First-principles data

- dicalcium stannide (Ca2Sn) (P63/mmc, hexagonal): r2SCAN density of states within about 0.4 eV of the Fermi energy 0.110 states/eV per atom
- MnZnS2 (P4/mmm, tetragonal): r2SCAN density of states within about 0.4 eV of the Fermi energy 0.122 states/eV per atom, spin polarization near the Fermi level 56.68 %, largest local magnetic moment (spin contribution) 4.374 μB, MnS–ZnS mixing energy (Fm-3m endmembers as reference) 0.544 meV/atom
- Zr2TaC2N (I4/mmm, tetragonal): r2SCAN density of states within about 0.4 eV of the Fermi energy 0.274 states/eV per atom
- MnFePtNi (P4mm, tetragonal), neutral missing Mn atom (V_Mn), 32-atom cell: r2SCAN density of states within about 0.4 eV of the Fermi energy 0.588 states/eV per atom, spin polarization near the Fermi level -44.63 %, net spin magnetization integrated over the cell 59.71 μB, largest local magnetic moment (spin contribution) 3.757 μB
- MgAg (R-3m), Zn substituting for Mg, 6.25% Zn: PBEsol density of states within about 0.4 eV of the Fermi energy 0.315 states/eV per atom
- antiperovskite La3AlC: LAK density of states within about 0.4 eV of the Fermi energy 0.573 states/eV per atom
- PdNiSi2 (Pmn21): r2SCAN density of states within about 0.4 eV of the Fermi energy 0.285 states/eV per atom
- L10 CoNi: TPSS density of states within about 0.4 eV of the Fermi energy 1.026 states/eV per atom, spin polarization near the Fermi level -70.12 %, largest local magnetic moment (spin contribution) 1.702 μB [expt.: CoNi (alloy, Fm-3m): ordered moment 1.8 μB (for Co, neutron diffuse scattering)]
- HfTi3N4 (Pm-3m, cubic), neutral O interstitial defect (O_i), 32-atom cell: PBEsol density of states within about 0.4 eV of the Fermi energy 0.400 states/eV per atom
- Hf2S2SeTe (P3m1, trigonal), neutral missing Se atom (V_Se), 24-atom cell: rVV10 (remark: doubtful) density of states within about 0.4 eV of the Fermi energy 0.396 states/eV per atom
- Fe2ZnGe (P4/mmm, tetragonal): LDA density of states within about 0.4 eV of the Fermi energy 1.125 states/eV per atom, spin polarization near the Fermi level -52.25 %, largest local magnetic moment (spin contribution) 0.808 μB
- TaNb3CN3 (Pmm2, orthorhombic), substitutional O impurity at the N site (O_N) (next to 2 Nb and 4 Ta), 16.7% O: PBEsol density of states within about 0.4 eV of the Fermi energy 0.248 states/eV per atom